Calculated properties

Within HSE06@PBE, GaAsP2S6 (P21) (on the lattice of GaAsP2Se6) is found to have a calculated band gap of 1.7 eV.
TiTaNbRu3 intermetallic (Pmm2) (at 4 GPa) was studied in PBEsol, where its calculated band gap equals 0.0 eV.
Within HSE06, the titanium oxide TiO2 (P6422) is found to have a calculated band gap of 5.1 eV. As measured, TiO2 (phase not stated) has a band gap of 3.2 eV (pure).
the yttrium scandium indium nitride Y3Sc2InN6 (P2/m) (-1.5% uniaxial strain along [100]) was studied in PBE, where its calculated band gap equals 0.5 eV.
Within PBE, Mg2PBr (P3m1) (-3.6% biaxial strain in the (0001) plane) is found to have a calculated band gap of 1.5 eV.
Within r²SCANh, the indium gallium aluminum arsenide In2GaAlAs4 (Pm) is found to have a calculated band gap of 0.8 eV.
Within HSE06@PBE, WMoS3Te (P3m1) (-3% biaxial strain in the (0001) plane) is found to have a calculated band gap of 1.1 eV.
cubic Ba2BiTaO6 (Fm-3m) (+1% uniaxial strain along [001]) was studied in PBEsol, where its calculated band gap equals 2.6 eV. As measured, Ba2BiTaO6 (R-3) has a band gap of 3.2 eV (film, 40 nm, optical absorption).
SnGe3Se4 (Pm) was studied in GW (G0W0@PBE), where its calculated band gap equals 0.8 eV.
Within LAK, TaRuCo2 intermetallic (P4/mmm) (+1.5% shear strain between [001] and [110]) is found to have a calculated band gap of 0.0 eV.
the potassium scandium zirconium oxide KScZr2O6 (Amm2) was studied in PBE0, where its calculated band gap equals 5.9 eV.
Within GW (G0W0@LDA), cubic perovskite PbSnO3 (at 5 GPa) is found to have a calculated band gap of 3.5 eV. As measured, PbSnO3 (Fd-3m) at ambient pressure has a band gap of 2.8 eV (powder, UV-vis diffuse reflectance).